Simulation summary

1. Y$_4$Ir$_3$Au (P4/mmm): r2SCAN calculated energy gap 0.0 eV
2. Hg$_7$Se$_2$Te$_5$ (P1): r2SCANh (remark: doubtful) calculated largest E$_g$ near the Fermi energy 0.214 eV, calculated energy gap between occupied and unoccupied states 0.214 eV
3. KMgSbBr$_4$Cl$_2$ (C2): PET-OMat-S (machine-learned potential) atomic volume 35 Å3/atom
4. Ag3CuF8 (R-3m): PBEsol largest local magnetic moment (spin contribution) 0.709 μB
5. NiTa2O6 (P42/mnm), Ag substituting for Ta, 25% Ag: PBEsol (remark: doubtful: the moment doesn't fit the electron count, so bands are partly filled on this k-mesh) calculated largest E$_g$ near the Fermi energy 1.345 eV, calculated energy gap between occupied and unoccupied states 0.000 eV
6. Tl$_2$HfCl$_4$I$_2$ (C2/m): PET-OMat-S (machine-learned potential) G$_{VRH}$ 3.83 GPa, isotropic Young's modulus in the Voigt–Reuss–Hill (VRH) scheme 10.03 GPa, largest normal-mode wavenumber at the simulation cell's Brillouin-zone center 302.7 cm-1, Poisson's ratio (Voigt–Reuss–Hill average) 0.309, longitudinal acoustic velocity (polycrystalline average) 1.644 km s⁻¹, polycrystalline transverse sound velocity 0.865 km s⁻¹
7. Rb$_2$TeBr$_6$ (I4/m), I$_\text{Br}$ center (1-fold site), substituted fraction x = 1/24: HSE06 calculated largest E$_g$ near the Fermi energy 2.598 eV, calculated energy gap between occupied and unoccupied states 2.598 eV; vs measured: undoped Rb2TeBr6 (Fm-3m): optical gap 2.07 eV (powder, UV-visible absorption edge)
8. Ir$_3$Rh$_{15}$Al$_{17}$Ga (Cm): SG4 mean density of states in a window of roughly ±0.4 eV centred on E$_F$ 0.350 states/eV per atom